DFT results

Q: What does r2SCAN give for LiAu3Ga [P2_1/m, no. 11]?
A: The volume per atom is 16.0 Å3/atom.

Task: estimate the r2SCAN result for Tm3Al4 [Cmcm, no. 63].
Answer: volume per atom 22.4 Å3/atom

Task: estimate the r2SCAN result for BaNdInO4 [P2_1/c, no. 14].
Answer: volume per atom 16.0 Å3/atom
In experiments on it, the volume is 15.78 Å³/atom (293 K, diffraction).

Q: What does r2SCAN give for MnPt15Se16 [Fmm2, no. 42]?
A: The volume per atom is 21.7 Å3/atom.

Task: estimate the r2SCAN result for Li3Ba2MgSb4 [P-4m2].
Answer: volume per atom 27.1 Å3/atom

Task: estimate the r2SCAN result for In2GaP3 [I-4m2].
Answer: volume per atom 23.8 Å3/atom

Task: estimate the r2SCAN result for Hf7Nb [P-6m2, no. 187] (non-spin-polarized).
Answer: volume per atom 21.8 Å3/atom

Q: What does r2SCAN+U give for CaMo2O4 [I4_1/amd, no. 141]?
A: The volume per atom is 12.8 Å3/atom.

Task: estimate the r2SCAN result for La3Cu4 [Cmcm, no. 63].
Answer: volume per atom 21.9 Å3/atom

Task: estimate the r2SCAN result for BaPbF6 [R-3m, no. 166].
Answer: volume per atom 15.8 Å3/atom
In the lab, it shows a volume of 15.08 Å³/atom (diffraction).

Task: estimate the r2SCAN result for Ca10Si3O12(SO4)3F2 [P-6, no. 174].
Answer: volume per atom 12.6 Å3/atom

Q: What does r2SCAN give for NiAs-type AuSn?
A: The volume per atom is 23.0 Å3/atom.
Experimentally, it has a volume of 22.35 Å³/atom (diffraction).

Q: What does r2SCAN give for MnRhSi [Pnma, no. 62]?
A: The volume per atom is 13.9 Å3/atom.

Task: estimate the r2SCAN+rVV10 result for AgGaTeSe [Cc, no. 9].
Answer: volume per atom 27.3 Å3/atom

Q: What does r2SCAN give for CaAs2O6 [P-31m, no. 162]?
A: The volume per atom is 11.5 Å3/atom.

Q: What does r2SCAN give for GdNi2Al [P6_3/mmc, no. 194]?
A: The volume per atom is 16.8 Å3/atom.

Q: What does r2SCAN+U+rVV10 give for Ni3(AsO4)2 [Cmce, no. 64]?
A: The volume per atom is 10.4 Å3/atom.
In the lab, it shows a volume of 10.51 Å³/atom (diffraction).

Q: What does r2SCAN give for BaPtZn [Pnma, no. 62]?
A: The volume per atom is 25.5 Å3/atom.

Q: What does r2SCAN give for Sc3Si2 [P4/mbm, no. 127]?
A: The volume per atom is 19.4 Å3/atom.

Task: estimate the r2SCAN+rVV10 result for warwickite-type MgGaO(BO3).
Answer: volume per atom 9.3 Å3/atom

Task: estimate the r2SCAN result for Sr12LaCu12Sc11Se36 [C2/m, no. 12].
Answer: volume per atom 23.0 Å3/atom

Task: estimate the r2SCAN result for TiSi2O6 [C2, no. 5].
Answer: volume per atom 14.3 Å3/atom

Task: estimate the r2SCAN result for Li2AgGa2 [R-3m, no. 166].
Answer: volume per atom 15.2 Å3/atom

Q: What does r2SCAN give for Ca6PtAg5 [Cmmm, no. 65]?
A: The volume per atom is 24.2 Å3/atom.